* Ir₈Si [I4/mmm]: PBEsol+SOC calculated band gap 0.00 eV
* WMoIr₂Ru₄ [Amm2], keeping the WMoIr₂Co₄ lattice: optB88-vdW calculated band gap 0.00 eV
* Nb₃Pd₂ [I4/mmm]: HSE06 density of states within about 0.2 eV of the Fermi level 0.620 states/eV per atom
* Hf3FeCu [Fmmm]: PBEsol volume 17.3 Å³ per atom
* Nb2RhCu3Al2 [P3m1], on the lattice of Hf2RhCu3Al2: r²SCAN mean distance to the nearest neighbour 2.564 Å, mean distance from the Nb site to its 14 nearest neighbours 2.923 Å
* Ta₅WMn₄ [P4/mmm], pressurized to 6 GPa: rMS-RPBEl density of states within about 0.2 eV of the Fermi level 0.489 states/eV per atom
* Mn₂P₂O₇ [P2₁/c]: MS1 (remark: doubtful: it includes the strain energy of another functional's geometry) energy of formation -2.21 eV per atom
* YCuSi [P4/nmm]: r²SCAN volume 18.3 Å³ per atom [experiment: YCuSi (P63/mmc): volume = 18.49 Å³/atom (diffraction)]